Sr2CN2O [R-3m] was studied in MS1, where its mean atomic volume equals 17.2 A^3/atom.
Within r2SCAN, BeZnS2 [P-4m2] is found to have a mean atomic volume of 16.9 A^3/atom.
Within LDA, CaMg2Sb2 [P-3m1] is found to have a mean atomic volume of 26.8 A^3/atom. When it is measured, the volume is 28.51 Å³/atom (diffraction).
Te2Se [R3m] was studied in r2SCAN+D3(BJ), where its mean atomic volume equals 30.8 A^3/atom.
Within SG4, Sc4AsP2Te [Cmmm] is found to have a mean atomic volume of 20.0 A^3/atom.
TaSi [Pnma] (+0.5% uniaxial strain along [001]) was studied in SevenNet-0 (machine-learned potential), where its mean atomic volume equals 15.4 A^3/atom.
1T-PdSe2 (external pressure of 5 GPa) was studied in HSE12s, where its mean atomic volume equals 18.5 A^3/atom. In the lab, PdSe2 (Pbca) at ambient pressure shows a volume of 21.20 Å³/atom (diffraction).
Within PBEsol, CsNaZnO2 [C2/c] is found to have a mean atomic volume of 16.4 A^3/atom.
Ca2AuSb [Fm-3m] was studied in r2SCAN, where its mean atomic volume equals 26.4 A^3/atom.
Ti5Al2 [C2/m] (external pressure of 3 GPa) was studied in HISS, where its mean atomic volume equals 16.1 A^3/atom.
Within SOGGA, Ba3CdO4 [Cmmm] is found to have a mean atomic volume of 18.7 A^3/atom.
Within PET-OMat-S (machine-learned potential), Mo4RhPt3 [Amm2] is found to have a mean atomic volume of 15.2 A^3/atom.
CdHg2ZnTe4 [P-4m2] (+1% (110) biaxial strain) was studied in GAM, where its mean atomic volume equals 37.5 A^3/atom.
Within r2SCAN, TaSiGe [P3212] is found to have a mean atomic volume of 15.2 A^3/atom.
Within LDA, InAl5P6 [R3] is found to have a mean atomic volume of 20.7 A^3/atom.
Within PET-MAD-S 1.6 (machine-learned potential), HfMoSn [I4/mmm] is found to have a mean atomic volume of 20.0 A^3/atom.